First-principles data

Formula	Space group	System	Method	Remark	Result	expt.
MnSiO3	P21/c	-	HSEsol	-	calculated minimum vertical gap between the valence and conduction bands 4.06 eV	-
LaPd2As2	I4/mmm	-	r²SCAN	-	volume 19.6 Å3/atom	-
NH4Cl phase III	-	-	r²SCAN	-	bulk modulus 26 GPa	NH4Cl (solid, Pm-3m): bulk modulus = 17.8 GPa (298 K, adiabatic)
Cr5Ge3	I4/mcm	-	revTPSS	-	length of lattice vector a 9.290 Å; c lattice constant 4.691 Å	a = 9.41, c = 4.78 Å (tetragonal)
corundum-type Cr2O3	-	-	B3LYP	-	bulk modulus 225 GPa	bulk modulus = 233.9 GPa (α-Al2O3 type (trigonal), single crystal, 293 K, adiabatic, Hill average, ultrasonic pulse)
scheelite-type CaMoO4	I4_1/a	-	revPBE+D3	without LO-TO splitting	top zone-centre optical mode 871 cm⁻¹	highest zone-centre phonon = 877 cm⁻¹ (Raman spectroscopy)
CdSiP2 chalcopyrite	-	-	r2SCANh	-	frequency of the highest optical mode at Γ with LO–TO splitting 513 cm⁻¹	-
In2BP3O12	P6_3/m	-	SCAN	-	volume 12.5 Å3/atom	volume = 12.42 Å³/atom (293 K, diffraction)
TmAu3	Pmmn	-	r2SCAN+D4	-	length of lattice vector a 4.949 Å; unit-cell parameter b 6.037 Å; c lattice constant 5.072 Å	a = 5.068, b = 6.03, c = 4.93 Å (diffraction, on the paper's own axes)
ceria (CeO2)	Fm-3m	-	B3LYP	-	calculated minimum vertical gap between the valence and conduction bands 3.85 eV	smallest direct gap = 3.27 eV (cubic fluorite, powder, UV-vis absorption)
MgFe2O4	Imma	-	r2SCAN+D4, with HSE06's ε∞	-	ε(0) 15.9	MgFe2O4 (Fd-3m): static permittivity = 8.5 (298 K)
LaPO4	P21/c	-	r2SCAN0	-	enthalpy of formation -3.40 eV per atom	formation enthalpy = -1994 kJ/mol (powder, 298 K, oxide melt solution calorimetry)
Ba3Ho2P4S16	Pbcn	-	HSE06+D3	4f levels left out	calculated band gap 3.36 eV	-
Pb2NbO2(SeO3)2Cl	P2_1	-	BLYP	-	enthalpy of formation -1.49 eV per atom	-
rock-salt InTe	-	-	PBE	-	length of lattice vector a 6.289 Å	a = 6.18 Å (cubic rocksalt, 300 K, powder X-ray diffraction)
CdCl2-type NiI2	R-3m	-	B3LYP	it relaxed far from the starting structure	enthalpy of formation -0.53 eV per atom	formation enthalpy = -86 kJ/mol (hexagonal)
GdScS3	Pnma	on the r2SCAN structure	r2SCAN with independent particles and HSE06's gap, where absorption reaches 1 per μm	by direct transitions alone, 0.26 eV above the indirect gap	calculated optical gap 3.05 eV	band gap = 2.1 eV (optical band gap)
alpha-Sr3(PO4)2	R-3m	-	r²SCAN	-	bulk modulus 96 GPa	bulk modulus = 89.5 GPa (powder, room-temperature synchrotron XRD in multianvil press to 20 GPa)
Rh2O3	R-3c	-	vdW-DF-cx	-	volume 10.5 Å3/atom	-
CsBi4Te6	C2/m	on the r2SCAN+rVV10 structure	PBE0	-	calculated band gap 1.24 eV	band gap = 0.08 eV (approximate)
LiV3O8	P2_1/m	-	LDA	-	enthalpy of formation -2.59 eV per atom	-
BiPS4	Ibca	-	r2SCAN0	-	calculated minimum vertical gap between the valence and conduction bands 3.38 eV	-
cubic SiB6	-	-	r2SCAN0	from a calculation that gave no moduli	C11 443 GPa; C12 21.3 GPa; C13 21.3 GPa; C33 443 GPa; C44 -13.7 GPa; C66 -13.7 GPa	-
LiBO2	P2_1/c	-	PBE0	-	calculated band gap 7.87 eV	optical gap = 7.56 eV (vacuum-UV transmission cutoff)